Computed values

| compound | symmetry | experiment | functional | V/N [Å^3/atom] |
|---|---|---|---|---|
| ZrPd2Si2 | Cmc21 | - | r2SCAN meta-GGA | 15.8 |
| Ni2CuSn | Fm-3m | volume 13.05 Å³/atom (diffraction) | MACE-MPA-0 (machine-learned potential) | 13.3 |